First-principles data

crystal	space group	method	result	experimental value
hexagonal NaNbTe2	P63/mmc, no. 194	r2SCAN+rVV10	theoretical minimum vertical gap between the valence and conduction bands 1.00 eV	-
vysotskite (palladium(II) sulfide)	P42/m, no. 84	hybrid DFT (HSE06)	theoretical minimum vertical gap between the valence and conduction bands 1.10 eV; theoretical band gap with SOC 0.89 eV; D_calc 6.68 g/cm^3; decomposition energy (negative if stable) 18 meV/atom	band gap 1.6 eV, optical gap 1.6 eV (at an unstated temperature), density 6.6 g/cm³ (B34)
orthorhombic WSb2O6	Pmn21, no. 31	hybrid DFT (HSE06)	theoretical minimum vertical gap between the valence and conduction bands 3.55 eV	WSb2O6 (P-1): band gap 2.38 eV (nanostructure, UV-vis absorption edge of a suspension)
triclinic SiPO3N	P1, no. 1	hybrid DFT (HSE06)	theoretical minimum vertical gap between the valence and conduction bands 6.98 eV	-
triclinic CsLiBe2I3BrCl2	P1, no. 1	r2SCAN+rVV10	theoretical minimum vertical gap between the valence and conduction bands 4.88 eV	-
SrClF5	P-1	PBE0	theoretical minimum vertical gap between the valence and conduction bands 6.77 eV; theoretical band gap with SOC 6.73 eV; D_calc 2.92 g/cm^3; decomposition energy (negative if stable) 47 meV/atom	-
cubic K7NaSn2Ge6	Pa-3, no. 205	hybrid DFT (HSE06)	theoretical minimum vertical gap between the valence and conduction bands 1.87 eV	-
tetragonal Ba3LaLu2ScO9	I4mm, no. 107	hybrid DFT (HSE06)	theoretical minimum vertical gap between the valence and conduction bands 3.73 eV	-
monoclinic AgP3Se6	C2, no. 5	hybrid DFT (HSE06)	theoretical minimum vertical gap between the valence and conduction bands 1.82 eV	-
antiperovskite Mg3BiN	-	hybrid DFT (HSE06)	theoretical minimum vertical gap between the valence and conduction bands 1.50 eV	-
orthorhombic BaHfTe3	Pnma, no. 62	hybrid DFT (HSE06)	theoretical minimum vertical gap between the valence and conduction bands 0.35 eV	-
cubic germanium monotelluride	Fm-3m, no. 225	DFT (r2SCAN)	theoretical minimum vertical gap between the valence and conduction bands 0.19 eV	-
tetragonal BePd2S3	I-4m2, no. 119	hybrid DFT (HSE06)	theoretical minimum vertical gap between the valence and conduction bands 1.24 eV	-
BaHfGeO5	C2/c	DFT (r2SCAN)	theoretical minimum vertical gap between the valence and conduction bands 4.24 eV	-
tetragonal Li2AlBTe4	I-4, no. 82	B3LYP	theoretical minimum vertical gap between the valence and conduction bands 3.34 eV; theoretical band gap with SOC 2.92 eV; D_calc 4.21 g/cm^3; decomposition energy (negative if stable) 107 meV/atom	-
Ba12Hf6Zr5TiO36	P-3m1	hybrid DFT (HSE06)	theoretical minimum vertical gap between the valence and conduction bands 4.21 eV; theoretical band gap with SOC 4.21 eV	-